Q: What does DFT (LDA) give for TaNb3Co8 (P-4m2) (-2% biaxial strain in the (001) plane)?
A: The lattice parameter a is 4.565 Å, the cell length c is 6.722 Å, the volumetric mass density is 11.04 g cm⁻³, the average nearest-neighbor distance ⟨dNN⟩ is 2.413 Å, the shortest Ta–X distance (X in the first shell) is 2.685 Å and the distance from Ta to its farthest first-shell neighbor is 2.841 Å.

Q: What does PBE+D3(BJ) give for TiMoSe4 (Pmma, No. 51) (P = 2 GPa)?
A: The lattice parameter a is 12.19 Å, the lattice constant b is 3.304 Å, the cell length c is 5.808 Å, the volumetric mass density is 6.529 g cm⁻³, the average nearest-neighbor distance ⟨dNN⟩ is 2.519 Å and the shortest Ti–X distance (X in the first shell) is 2.519 Å.

Q: What does DFT-PBE give for ZrSiC2 (P63mc) (at 6 GPa)?
A: The lattice parameter a is 3.270 Å, the cell length c is 11.20 Å, the volumetric mass density is 4.593 g cm⁻³, the average nearest-neighbor distance ⟨dNN⟩ is 1.961 Å and the avg. NN distance at the Zr site (4 neighbors) is 2.136 Å.

Task: estimate the DFT-PBEsol result for SbTaO4 (Pmn2_1, No. 31).
Answer: lattice parameter a 3.164 Å, lattice constant b 11.20 Å, cell length c 4.632 Å, volumetric mass density 7.417 g cm⁻³ and average nearest-neighbor distance ⟨dNN⟩ 1.991 Å
In experiments on SbTaO4 (stibiotantalite, Pna21), the density is 7.53 g/cm³.

Task: estimate the DFT (r2SCAN) result for PbSrTi2O6 (P4/mmm, No. 123).
Answer: lattice parameter a 3.926 Å, cell length c 7.858 Å, volumetric mass density 6.673 g cm⁻³ and average nearest-neighbor distance ⟨dNN⟩ 2.121 Å

Task: estimate the DFT-PBEsol result for NbWV2O8 (Cmm2, No. 35) (biaxially strained by +1.2% in the (100) plane).
Answer: lattice parameter a 6.584 Å, lattice constant b 6.770 Å, cell length c 5.786 Å, volumetric mass density 6.524 g cm⁻³, average nearest-neighbor distance ⟨dNN⟩ 1.942 Å and shortest V–X distance (X in the first shell) 1.907 Å

Q: What does DFT-PBEsol give for Nb5C2N3 (R-3m, No. 166) (P = 8 GPa)?
A: The lattice parameter a is 3.089 Å, the cell length c is 38.04 Å, the volumetric mass density is 8.408 g cm⁻³, the average nearest-neighbor distance ⟨dNN⟩ is 2.173 Å, the shortest C–X distance (X in the first shell) is 2.159 Å and the distance from C to its farthest first-shell neighbor is 2.161 Å.

Task: estimate the DFT-PBEsol result for BaS2 (barium disulfide) (C2/c, No. 15) (biaxially strained by +3% in the (001) plane).
Answer: lattice parameter a 9.376 Å, lattice constant b 4.838 Å, cell length c 8.803 Å, volumetric mass density 3.842 g cm⁻³, average nearest-neighbor distance ⟨dNN⟩ 2.451 Å and shortest Ba–X distance (X in the first shell) 3.125 Å
Experimentally, BaS2 (C2/c) has a = 9.299, b = 4.736, c = 8.993 Å (diffraction, on the paper's own axes). Experimentally, unstrained BaS2 (YbS2 type, C2/c) has a density of 3.84 g/cm³ (single crystal, X-ray density, X-ray diffraction).

Task: estimate the DFT-PBEsol result for FeNbO4 (Cmmm) (+1% biaxial strain in the (001) plane) (remark: not the ground state).
Answer: lattice parameter a 6.594 Å, lattice constant b 6.766 Å, cell length c 3.011 Å, volumetric mass density 5.260 g cm⁻³, average nearest-neighbor distance ⟨dNN⟩ 1.990 Å and shortest Nb–X distance (X in the first shell) 1.986 Å

Task: estimate the DFT-PBEsol result for trigonal potassium hexafluorogermanate (under uniaxial strain of +0.5% in the [0001] direction).
Answer: lattice parameter a 5.624 Å, cell length c 4.666 Å, volumetric mass density 3.440 g cm⁻³, average nearest-neighbor distance ⟨dNN⟩ 2.046 Å, shortest F–X distance (X in the first shell) 1.820 Å and distance from F to its farthest first-shell neighbor 1.820 Å
Experimentally, unstrained K2GeF6 (P-3m1) has a = 5.62, c = 4.65 Å (Debye-Scherrer X-ray powder diffraction) and a density of 3.32 g/cm³.

Task: estimate the DFT (LDA) result for Fe2Co5 (I4/mmm, No. 139) (biaxially strained by -0.5% in the (001) plane) (remark: doubtful).
Answer: lattice parameter a 2.379 Å, cell length c 23.97 Å, volumetric mass density 9.953 g cm⁻³, average nearest-neighbor distance ⟨dNN⟩ 2.376 Å, shortest Fe–X distance (X in the first shell) 2.375 Å and distance from Fe to its farthest first-shell neighbor 2.399 Å

Q: What does DFT (r2SCAN) give for SnGeSi (Imm2, No. 44) (biaxially strained by +0.8% in the (100) plane)?
A: The lattice parameter a is 4.110 Å, the lattice constant b is 12.61 Å, the cell length c is 5.942 Å, the volumetric mass density is 4.732 g cm⁻³, the average nearest-neighbor distance ⟨dNN⟩ is 2.493 Å and the shortest Sn–X distance (X in the first shell) is 2.609 Å.